First-principles data

- Ti3Ge2 in P4/mbm: r2SCAN meta-GGA volume 16.0 Å³ per atom
- TaNb2C2 in R-3m: r2SCAN meta-GGA volume 12.9 Å³ per atom
- Al5 Co1 Mn1 in Cmcm: r2SCAN meta-GGA volume 14.0 Å³ per atom
- Ba2 O3 Rb2 in R-3m: r2SCAN meta-GGA volume 24.5 Å³ per atom
- half-Heusler ZrPdSn: r²SCANh volume 21.3 Å³ per atom; vs measured: volume 21.05 Å³/atom (diffraction)
- Ca1 F1 I1 in P4/nmm: r2SCAN meta-GGA volume 24.9 Å³ per atom
- Ba3 O7 Ru1 Sn1 in Cmcm: r2SCAN meta-GGA volume 15.0 Å³ per atom
- VMnP in Pnma: r2SCAN meta-GGA volume 11.9 Å³ per atom
- Cu13 Ga2 in C2/m: r2SCAN meta-GGA volume 11.8 Å³ per atom
- TaMnPt6 in P4/mmm: r2SCAN meta-GGA volume 15.3 Å³ per atom
- K1 Mn1 O6 W1 Y1 in P2_1: r2SCAN meta-GGA volume 12.5 Å³ per atom
- Be1 F6 Li4 in P-1: r2SCAN meta-GGA volume 9.4 Å³ per atom
- MnFeAs in P-62m: r2SCAN meta-GGA volume 14.2 Å³ per atom; vs measured: volume 13.38 Å³/atom (diffraction)
- Cu2 Mg1 O8 P2 in P1: r²SCAN+U volume 10.9 Å³ per atom
- Fe7 Mn1 in Im-3m: r2SCAN meta-GGA volume 12.1 Å³ per atom
- Ni3Cu in I4/mmm: r2SCAN meta-GGA volume 10.7 Å³ per atom
- lithium zinc thiophosphate in I-4: r2SCAN meta-GGA volume 20.1 Å³ per atom; vs measured: volume 20.96 Å³/atom (diffraction)
- zinc-blende cadmium(II) telluride, without spin polarization: r²SCAN+rVV10 volume 34.6 Å³ per atom; vs measured: CdTe (F-43m): volume 34.01 Å³/atom (diffraction)
- Al1 Fe1 O6 Sr2 in P4/mmm: r²SCANh volume 10.9 Å³ per atom
- C14H12O3N4 in P21: r²SCAN+D4 volume 9.1 Å³ per atom
- Fe13Si2 in P-1: r2SCAN meta-GGA volume 11.5 Å³ per atom
- Co2 Sc6 Sn1 in Immm: r2SCAN meta-GGA volume 20.2 Å³ per atom
- Gd2MoO6 in C2/c: r2SCAN meta-GGA volume 13.2 Å³ per atom
- F6 Hf1 V1 in Fm-3m: r²SCAN+U volume 16.9 Å³ per atom; vs measured: volume 16.25 Å³/atom (diffraction)
- Au1 Bi1 K2 in Cmcm: r2SCAN meta-GGA volume 35.4 Å³ per atom
- Hf1 I6 V1 in R3: r²SCAN+U volume 39.5 Å³ per atom
- Ni1 Pr1 in Cmcm: r2SCAN meta-GGA volume 22.2 Å³ per atom; vs measured: volume 22.06 Å³/atom (diffraction)
- KFeAlH6 in P312: r2SCAN meta-GGA volume 10.4 Å³ per atom
- Dy2V2O7 in Fd-3m: r2SCAN meta-GGA volume 11.3 Å³ per atom
- SnNbSe2 in P-6m2: r2SCAN meta-GGA volume 23.8 Å³ per atom
- chalcopyrite zinc silicon diphosphide in I-42d: r2SCAN meta-GGA volume 18.9 Å³ per atom
- inverse perovskite barium lithium fluoride: r2SCAN meta-GGA volume 12.6 Å³ per atom